Simulation summary

compound & symmetry & case & method & remark & result & measured \\
\hline
MgTiTe₂ & P6₃/mmc & - & PET-OMat-S (machine-learned potential) & - & elastic stiffness coefficient c44 38.44 GPa; Poisson's ratio (Hill) 0.269; polycrystalline longitudinal sound velocity 4.241 km s⁻¹; aggregate shear-wave velocity VS 2.386 km s⁻¹; ΘD (elastic) 273.5 K & - \\
CoPdB₂ & Pmc2₁ & constrained to the CoNiB₂ lattice & AM05 & - & electronic density of states near the Fermi level (within about 0.2 eV) 0.513 states/eV per atom & - \\
orthorhombic barium disilicide & Pnma & +3.6% isotropic strain within the (100) plane & DFT-r2SCAN & doubtful & E_strain 13.81 meV per atom & - \\
La₄PtO₈ & Cmmm & - & DFT-PBEsol & doubtful & hole effective mass mh* harmonically averaged over directions 6.864 mₑ & - \\
CH₃GeNO & Pnma & under 4 GPa & rVV10 & - & calculated Eg (direct) 4.619 eV & - \\
AgCuHgGeTe₄ & I4̄ & - & PET-OMAD-S (machine-learned potential) & - & average volume per atom 29.7 A^3/atom & - \\
Na₂BrI & P4/mmm & - & WC+SOC & - & calculated band gap Eg 3.47 eV & - \\
SrMgAl₃ & I4̄m2 & - & DFT-r2SCAN & - & average volume per atom 23.5 A^3/atom & - \\
YScS & P4/nmm & - & DFT-PBEsol & - & ΔEf -1.23 eV/atom & - \\
Cs₃RbGa₄H₄ & Pm & - & SevenNet-0 (machine-learned potential) & - & lowest optical-branch frequency at the BZ center (negative for an imaginary mode) 33.70 cm-1 & - \\
ZrTiSe2Te2 & P-3m1 & - & DFT-HSE06 & - & electronic density of states near the Fermi level (within about 0.4 eV) 0.216 states/eV per atom & - \\
Ti₃ZrBi₂P₂ & P6̄m2 & under 10 GPa & DFT-PBEsol & - & average volume per atom 17.7 A^3/atom & - \\
Hf₃PtS₆Se₂ & P3m1 & - & r2SCAN+rVV10 & - & electron effective mass m* 0.56 mₑ & - \\
Sr3CaNi4O8 & Pm & - & DFT-r2SCAN & - & calculated band gap Eg 0.34 eV & - \\
BaSrCa₂As₂O & I4mm & - & DFT-HSE06 & - & calculated Eg (direct) 1.469 eV & - \\
Ni3Pt4Cu & P4/mmm & +1% uniaxial strain along [001] & DFT-HSE06 & doubtful & average volume per atom 13.6 A^3/atom & - \\
IrNi₇ & Fm3̄m & - & DFT-r2SCAN & - & net magnetic moment μ 0.73 μB/atom & - \\
Eu₂H₃Cl & P3̄m1 & (0001) in-plane biaxial strain of +2.4%, no out-of-plane cell relaxation & DFT (LDA) & - & net magnetic moment μ 2.33 μB/atom & - \\
manganese monogermanide & P6/mmm & FM & DFT-HSE06 & - & calculated band gap Eg 0.00 eV & MnGe (P213): band gap = 0 eV (a metal, no gap) \\
HgPbZn₈Se₆Te₄ & C2 & - & DFT-HSE06 & - & average distance from the Pb site to its 4 nearest neighbors 2.973 Å & - \\
RuPtCuAl & F4̄3m & - & HSEsol & doubtful & net magnetic moment μ 0.47 μB/atom & - \\
Ca₂FeO₃Cl & P4/nmm & - & SCAN & - & net magnetic moment μ 0.68 μB/atom & - \\
C₄H₅NO₃ & P2₁2₁2₁ & - & r2SCAN+rVV10 & - & average volume per atom 8.9 A^3/atom & volume = 9.41 Å³/atom (133 K, diffraction) \\
NbZrInAl & P4mm & - & RPA@r2SCAN & - & ΔEf -0.30 eV/atom & - \\
Hg₂SnSiAs₄ & I4̄2m & - & DFT-r2SCAN & - & crystallographic density Dx 6.684 g/cc; average nearest-neighbor distance ⟨dNN⟩ 2.487 Å; length of lattice vector a 5.858 Å; length of lattice vector c 12.27 Å; average distance from the Hg site to its 4 nearest neighbors 2.631 Å & - \\
Mg₂LiAlTe₄ & I4̄2m & - & GW (G0W0 from r2SCAN) & - & calculated Eg (direct) 3.867 eV & - \\
CuTlS₂ & P4̄m2 & - & DFT-PBEsol & - & B0 67 GPa & - \\
C₈H₄Cl₂N₂ & C2/c & under 4 GPa & rVV10 & - & calculated band gap Eg 2.01 eV & - \\
C₁₈H₈N₄O₂ & C2/m & under 4 GPa & rVV10 & without LO-TO splitting & ω_max(Γ) 3159 cm-1 & - \\
Lu₂TeS & R3m & - & optB88-vdW & - & lowest optical-branch frequency at the BZ center (negative for an imaginary mode) 70.17 cm-1 & - \\
LaYSi2O7 & C2 & C2 order with 100% unlike pairs & SevenNet-l3i5 (machine-learned potential) & - & average volume per atom 14.1 A^3/atom & - \\
K₂TiBr₄I₂ & C2/m & - & WC & doubtful & electron effective mass m* 1.99 mₑ & - \\